Computed values

Crystal  Symmetry  Case  Theory  Result  experiment
PbGe  F-43m  -  PBE  DOS near E_F (about ±0.4 eV) 0.196 states/eV per atom; frequency of the highest optical mode at Γ in the computed cell 173.9 cm^-1  -
CaCoAuAl9  P-6m2  Si substituting for Al (10-fold site), 1 in 18  PET-MAD-S 1.6 (machine-learned potential)  substitution energy E_sub 0.6 eV  -
β-GaAlO₃  -  (100) surface plane, 11.9 Å thick  LDA  calculated band gap 3.0 eV  GaAlO3 (alloy, R-3c): band gap 6.45 eV (film, XPS energy-loss onset)
Li2ScAg2  C2/m  (110) surface, 6.9 Å film  PBEsol  workfunction 2.9 eV  -